First-principles data

## KF [Fm-3m]
SCAN results
mean atomic volume: 19 A^3/atom
experiment: volume 19.11 Å³/atom (diffraction)

## tetragonal lanthanum tantalum oxide LaTaO$_{4}$ [I4$_{1}$/a, tetragonal], (001) plane strained biaxially by +3.6%
PET-OMat-S (machine-learned potential) results
mean atomic volume: 15 A^3/atom
experiment: unstrained LaTaO4 (Cmc21): volume 13.70 Å³/atom (diffraction)

## orthorhombic hafnium tungsten nitride HfW$_{2}$N [Cmmm, orthorhombic]
HSE06 results
mean atomic volume: 15 A^3/atom

## orthorhombic strontium magnesium arsenide Sr$_{2}$MgAs$_{2}$ [Cmc2$_{1}$, orthorhombic]
PET-OMat-S (machine-learned potential) results
mean atomic volume: 29 A^3/atom

## tetragonal Mo-Ni-Zn compound MoNi$_{3}$Zn$_{2}$ [P4/mmm, tetragonal]
PET-OMat-S (machine-learned potential) results
mean atomic volume: 12 A^3/atom

## orthorhombic Ag$_{2}$GeTe$_{2}$O [Cmc2$_{1}$, orthorhombic]
HSEsol results
mean atomic volume: 25 A^3/atom

## tetragonal cadmium scandium sulfide CdSc$_{2}$S$_{4}$ [P$\bar{4}$2m, tetragonal]
PET-OMat-S (machine-learned potential) results
mean atomic volume: 27 A^3/atom

## orthorhombic Nb-Mo compound Nb$_{5}$Mo [Cmmm, orthorhombic], -1.2% uniaxial deformation along [010]
TM results
mean atomic volume: 17 A^3/atom

## rhombohedral calcium zinc vanadium oxide CaZn$_{3}$V$_{2}$O$_{8}$ [R$\bar{3}$m, rhombohedral]
r2SCAN results
mean atomic volume: 11 A^3/atom

## orthorhombic yttrium nickel boride YNiB$_{2}$ [Amm2, orthorhombic]
r2SCAN results
mean atomic volume: 14 A^3/atom

## tetragonal zirconium oxide ZrO$_{2}$ [P4$_{2}$/nmc, tetragonal], (100) plane strained biaxially by -2%
PBEsol results
mean atomic volume: 11 A^3/atom
experiment: unstrained ZrO2 (P42/nmc): volume 11.16 Å³/atom (diffraction)

## 2H-NbS$_{2}$, (0001) plane strained biaxially by +2.4%
r²SCAN+D3(BJ) results
mean atomic volume: 20 A^3/atom

## orthorhombic Mo-Ag compound Mo$_{3}$Ag [Immm, orthorhombic]
HSE06 results
mean atomic volume: 16 A^3/atom

## rhombohedral CaYSeS [R3m, rhombohedral]
MACE-MPA-0 (machine-learned potential) results
mean atomic volume: 24 A^3/atom

## Y3CuAl3Ge2 [P-62m]
GAM results
mean atomic volume: 19 A^3/atom

## zinc-blende InN, -1% uniaxial deformation along [110]
r2SCAN results
mean atomic volume: 16 A^3/atom
experiment: unstrained InN (P63mc): volume 15.39 Å³/atom (diffraction)